Q: What does hybrid DFT (HSE06) give for Cl2IK(11-20) (P63/mmc) (12.5 Å thick film)?
A: The computed band gap is 3.2 eV.

Task: estimate the r2SCAN+D3(BJ)-ATM result for AlNOZn(100) (Pca21) (13.7 Å thick film).
Answer: ionization energy 5.7 eV

Task: estimate the DFT-PBEsol result for AlBiO6Sr2(100) (I4/m) (11.1 Å thick film).
Answer: ionization energy 5.8 eV

Task: estimate the DFT (r2SCAN) result for the (11-20) surface of SrPdGa2 (R-3m) (4.3 Å film).
Answer: surface energy 0.9 J/m²

Q: What does DFT-PBEsol give for Sb on the Zr site in AlB2-type B2Zr (P6/mmm) (site fraction 1/8)?
A: The density of states within about 0.4 eV of the Fermi level is 0.162 states/eV per atom.

Q: What does MS2 give for cubic perovskite FeO3Sr?
A: The magnetic moment is 0.7 μB per atom.
Experimentally, FeO3Sr (Pm-3m) has a saturation moment per atom of 0.7 μB (in a saturating field, 4 K, pulsed-field magnetization along [111]).

Q: What does rev-vdW-DF2 give for the (110) surface of BaSr4Ca (P4/mmm) (13.3 Å film)?
A: The density of states within about 0.2 eV of the Fermi level is 1.323 states/eV per atom.

Task: estimate the DFT (r2SCAN) result for GaLaPd2 (R-3m).
Answer: density of states within about 0.4 eV of the Fermi level 0.530 states/eV per atom

Task: estimate the LAK result for Sn on the Sb site in Br3SbSr3 (Pm-3m) (site fraction 1/4).
Answer: computed widest gap near the Fermi level 1.317 eV and computed gap between filled and empty levels 0.000 eV

Task: estimate the DFT-PBEsol result for a neutral H interstitial in K3NaZn2Sn2 (Pm) (32-atom cell, from the pure elements).
Answer: formation energy 0.3 eV

Task: estimate the r2SCAN+D3(BJ) result for a 2D slab of CdISb (P21/m) (thickness 1 layer).
Answer: computed smallest direct gap 0.668 eV

Task: estimate the optB88-vdW result for Br substituting for S (site 4 of 4) in Ta2NbWS8 (Pmm2) (1 in 32) (remark: doubtful: it includes the strain energy of another functional's geometry).
Answer: substitution energy -0.1 eV

Task: estimate the r2SCAN+rVV10 result for Ba4CaZn (P4/mmm).
Answer: density of states within about 0.2 eV of the Fermi level 1.397 states/eV per atom

Task: estimate the hybrid DFT (HSE06) result for Bi on the Ge site (site 1 of 2) in Ag4CdGe2S7 (Cc) (site fraction 1/4).
Answer: computed widest gap near the Fermi level 1.596 eV and computed gap between filled and empty levels 0.000 eV

Task: estimate the SevenNet-l3i5 (machine-learned potential) result for TaV5W6 (Immm).
Answer: formation energy -0.2 eV per atom

Q: What does MVS give for IrNiTaZn(100) (I-4m2) (3.9 Å thick film)?
A: The work function is 4.3 eV.

Task: estimate the MACE-MPA-0 (machine-learned potential) result for Co on the Rh site in Ge2PtRh (Pmn21) (site fraction 1/8).
Answer: substitution energy 0.8 eV

Task: estimate the hybrid DFT (HSE06) result for Bi2Pd5Sr (Immm).
Answer: computed band gap 0.0 eV

Task: estimate the DFT-PBEsol result for a neutral O vacancy (site 2 of 3) in Ca2Cr3O8 (C2/m) (26-atom cell).
Answer: density of states within about 0.4 eV of the Fermi level 0.443 states/eV per atom, spin polarisation near the Fermi level 99.77 %, net spin moment of the cell 14 μB and largest spin moment on one atom 2.050 μB

Q: What does WC give for CoCu4Ni5 (P4/mmm)?
A: The density of states within about 0.2 eV of the Fermi level is 1.116 states/eV per atom, the spin polarisation near the Fermi level is -32.88 % and the largest spin moment on one atom is 1.671 μB.

Q: What does DFT-PBEsol give for Al2CuNiRu (I4mm)?
A: The lowest optical phonon at the zone centre (negative if imaginary) is 143.4 cm⁻¹.

Q: What does r2SCAN+SOC give for CdPb2SeTe2(010) (Imm2) (6.2 Å thick film)?
A: The electron affinity is 3.9 eV.

Task: estimate the DFT (r2SCAN) result for CrRh5(010) (Cmmm) (11.2 Å thick film).
Answer: mean distance to the nearest neighbour 2.618 Å, distance between the film's outermost nuclei 9.296 Å and shortest distance between two atoms 2.589 Å

Task: estimate the DFT-PBEsol result for a neutral Cd antisite on the Zn site (site 3 of 5) in CdSeTe5Zn5 (Cm) (36-atom cell, chemical potentials of the pure elements).
Answer: formation energy 0.2 eV

Task: estimate the DFT (LDA) result for Pb on the Al site (site 3 of 4) in AlGaP2 (P3m1) (site fraction 1/16) (remark: doubtful: the moment doesn't fit the electron count, so bands are partly filled on this k-mesh).
Answer: net spin moment of the cell 0.556 μB and largest spin moment on one atom 0.097 μB

Q: What does r2SCAN+SOC give for Cu4Pt5(100) (I4/mmm) (12.1 Å thick film)?
A: The density of states within about 0.2 eV of the Fermi level is 0.939 states/eV per atom.

Task: estimate the AK13 result for Co2B2O5 (P-1).
Answer: largest spin moment on one atom 2.745 μB

Task: estimate the DFT (r2SCAN) result for Ni8PtV2 (C2/m).
Answer: density of states within about 0.4 eV of the Fermi level 1.105 states/eV per atom

Q: What does DFT-PBEsol give for Co2CuTi3 (P-3m1)?
A: The elastic constant C13 is 133.7 GPa, the elastic constant C33 is 253.6 GPa, the elastic constant C44 is 42.54 GPa, the largest spin moment on one atom is 0.517 μB, the Poisson's ratio (Hill average) is 0.376 and the longitudinal speed of sound in a polycrystal is 5.868 km/s.

Q: What does DFT (r2SCAN) give for Cd2Hg2STe3 (Cm)?
A: The lattice constant a is 14.99 Å, the lattice constant b is 4.537 Å, the lattice constant c is 7.843 Å, the density is 6.587 g/cm³, the mean distance to the nearest neighbour is 2.695 Å and the β of the conventional cell is 100.3 °.

Q: What does rMS-RPBEl give for CoPd2(110) (Immm) (10.9 Å thick film)?
A: The density of states within about 0.2 eV of the Fermi level is 0.711 states/eV per atom, the spin polarisation near the Fermi level is -52.56 % and the largest spin moment on one atom is 2.256 μB.

Q: What does DFT (r2SCAN) give for Sb substituting for Pb (site 2 of 3) in MgPb3Sn2Se6 (P3m1) (16.7% Sb)?
A: The lattice constant a is 4.239 Å, the lattice constant c is 20.91 Å, the mean distance from the doped site to its 6 nearest neighbours is 2.920 Å and the change in volume per atom is -0.501 %.